Calculated properties

Crystal; Symmetry; Case; observed; Functional; Cell volume per atom [Å³/atom]
Ta2NbRu; Fm-3m; -; -; rMS-RPBEl; 16.5
Ti3Rh2Pd; P4/mmm, #123; -; -; r2SCAN; 15.1
InGa2N3; Imm2; -1% biaxial strain in the (100) plane; -; GFN1-xTB (tight binding); 13.9
TaOs3; Pm-3m, #221; -; -; vdW-DF-cx; 14.9
Ag2Ga2STe3; C2, #5; at p = 1.5 GPa; -; SevenNet-l3i5 (machine-learned potential); 28.1
GaInNAs; Pmn21; -2% biaxial strain in the (001) plane; -; PBEsol; 18.3
Ga2Se3S2; Cm; -; -; LDA; 21.9
CdHg5Se2Te4; Cm, #8; at p = 2 GPa; -; r2SCAN; 32.0
La3Al2; Immm, #71; -; -; HSE06; 29.4
In4AlAs3Sb2; R3m, #160; (0001) plane strained biaxially by -1.5%; -; HSE06; 29.2
AgCuIn2SeS3; P1; -; -; r2SCAN; 23.6
In2BNP2; Cm, #8; -; -; r2SCAN; 17.1
PtCu3; Pm-3m; +3% uniaxial strain along [110]; -; HSE06; 12.9
PZT 50/50 (Pb2ZrTiO6); Cm, #8; -; -; PBEsol; 13.6
Ba4Zr3O10; I4/mmm; -; -; HSE06; 15.6
HfCuSn; P-6m2, #187; -; -; HSE06; 18.5
Ti4In2CO; P-3m1; -; -; HSE06; 14.5
Cu2HgIn2Se3S2; Cm, #8; -; -; PBEsol; 23.5
vacancy-ordered double perovskite cesium tellurium chloride; -; -; volume 31.69 Å³/atom (diffraction); PBEsol; 31.5
Hf3TeSe2H3I3; Cm, #8; -; -; HSE06+D3; 21.2
ScIn2AlN4; Cmmm; -3% uniaxial strain along [001]; -; LDA; 10.8
BaAg2Br8; I422; -; -; SOGGA; 30.6
K3ScV2O8; P-3m1; -; volume 15.36 Å³/atom (293 K, diffraction); BEEF-vdW; 16.2
WRu2Ir; Cmcm, #63; -; -; MACE-MPA-0 (machine-learned potential); 14.6
Ti5Ir; Cmmm; -; -; HSE06; 16.1
TiNiCoAl; F-43m; -; -; LDA; 11.8
YAlGe; P-6m2, #187; -; YAlGe (Cmcm): volume 20.31 Å³/atom (diffraction); LDA; 19.5
InGa2P2As; I-4m2, #119; at p = 1.5 GPa; -; PBEsol; 22.2
1T-silicon ditelluride; -; -; -; HSEsol+SOC; 27.3
Sr2Bi2O2S3; C2/m, #12; -; -; r²SCAN+rVV10; 22.4
MnRuNiGa; I-4m2, #119; -; -; PBEsol; 12.5
Hg3Zn5S5Se3; P3m1, #156; -; -; PET-MAD-S 1.6 (machine-learned potential); 23.1